First-principles data

crystal  space group  case  expt.  functional  remark  result
Pb2TiHfO6  I4mm  -  -  GGA-PBEsol  without LO-TO splitting  highest Γ-point phonon frequency 813 cm⁻¹
alpha-trisilicon tetranitride  -  -2.4% strain along the [112̄0] axis, no transverse cell relaxation  -  GGA-PBE  -  uniaxial stress (tension positive) -9.886 GPa
FeCoNi  I4mm  -  -  GGA-PBE  -  N(E) within ~0.2 eV of E_F 1.108 states/eV per atom; average v_F 2.665 10⁵ m/s; spin polarization near E_F -65.84 %; largest local spin magnetic moment μ_spin 2.537 μB
TiGeSi₄N₈  I4̄  -  -  GFN1-xTB (tight binding)  -  C33 253.9 GPa; C44 97.56 GPa; ν (Hill average) 0.315; longitudinal sound velocity v_l (polycrystalline) 8.613 km s⁻¹; transverse wave speed c_T in a polycrystalline solid 4.474 km s⁻¹; Debye temperature from elastic constants 677.3 K
MnVAs2  P-3m1  -  -  SevenNet-0 (machine-learned potential)  -  volume 16.1 A^3/atom
Re₃B  Cmcm  -  -  GGA-PBEsol  -  N(E) within ~0.2 eV of E_F 0.545 states/eV per atom
Sn₂Hf₃Ge₅  R3m  -  -  GGA-PBEsol  -  formation energy per atom 0.31 eV/atom
zirconium(IV) silicate  Pmn2₁  -  ZrSiO4 (α, I41/amd): density 4.7 g/cm³  r²SCAN  -  mass density 4.933 g/cc; mean nearest-neighbour distance 1.859 Å; unit-cell parameter a 3.005 Å; unit-cell edge length b 9.203 Å; c-axis lattice parameter 4.463 Å; mean bond length between the Zr site and its 6 nearest neighbours 2.073 Å
trigonal tellurium  -  -1.2% uniaxial strain parallel to [11̄00]  -  LDA  -  strain energy 0.457 meV atom⁻¹; uniaxial stress (tension positive) -0.418 GPa
W₂CSi  R3̄m  pressure: 1.5 GPa  -  r²SCAN  -  N(E) within ~0.2 eV of E_F 0.505 states/eV per atom; average v_F 5.298 10⁵ m/s
TiSi₃O₈  P4̄m2  +1% uniaxial strain parallel to [001]  -  r²SCAN  doubtful  hole eff. mass (directional harmonic avg.) 1.560 mₑ
AgCuAs₂S₂  Pmc2₁  -  -  GGA-PBEsol  -  unit-cell parameter a 3.827 Å; unit-cell edge length b 5.656 Å; c-axis lattice parameter 11.49 Å; mass density 5.146 g/cc; mean nearest-neighbour distance 2.300 Å; shortest Cu–neighbor distance in the first coordination shell 2.263 Å
FeTaF₆  P4₂/mcm  -  -  r²SCAN  -  net magnetization 0.38 Bohr magnetons per atom
SnScSbTe₄  -  two-dimensional crystal  -  HSE03  -  calculated band gap 0.76 eV
rhombohedral perovskite potassium metaniobate  -  pressure: 4 GPa  KNbO3 (R3m) at ambient pressure: highest zone-centre phonon 600 cm⁻¹ (A1(TO) frequency)  PW91  without LO-TO splitting  highest Γ-point phonon frequency 574 cm⁻¹
Sr₃O₂S  P3̄m1  -  -  MACE-MPA-0 (machine-learned potential)  without LO-TO splitting  highest Γ-point phonon frequency 372 cm⁻¹
nickel  Fm3̄m  -  C12 147.3 GPa (single crystal, 293 K, adiabatic), C44 124.2 GPa (fcc), ordered moment 0.6 μB (for Ni, reduced to saturation at 0 K)  GGA-PBEsol  -  C12 183.3 GPa; C44 149.0 GPa; largest local spin magnetic moment μ_spin 0.628 μB
Ti₂N₂O  Cmc2₁  +1% uniaxial strain parallel to [100]  -  GGA-PBEsol  -  strain energy 0.527 meV atom⁻¹; uniaxial stress (tension positive) 1.101 GPa
Ta₃Ti₂C₅  C2/m  -0.75% uniaxial strain parallel to [010]  -  r²SCAN  -  volume 10.7 A^3/atom
hexagonal lanthanum sesquioxide  P3̄m1  -  La2O3 (Ia-3): volume 18.62 Å³/atom (diffraction)  AM05  -  volume 16.2 A^3/atom
zinc germanium dinitride  R3m  -  ZnGeN2 (Pna21): highest zone-centre phonon 785.9 cm⁻¹ (single crystal, polarized micro-Raman)  PET-MAD-S 1.6 (machine-learned potential)  without LO-TO splitting  highest Γ-point phonon frequency 801 cm⁻¹
ordered ZnS₀.₅Se₀.₅  P3m1  -  -  GGA-PBE  -  static dielectric constant 10.1
ordered Sc₀.₅Al₀.₅N  R3̄m  +3% strain along the [112̄0] axis, no transverse cell relaxation  -  AM05  doubtful  conduction-band effective mass 0.36 mₑ
RhCo₂  P3̄m1  -  -  r²SCAN  -  N(E) within ~0.2 eV of E_F 1.046 states/eV per atom; average v_F 3.668 10⁵ m/s; spin polarization near E_F -68.32 %; largest local spin magnetic moment μ_spin 2.031 μB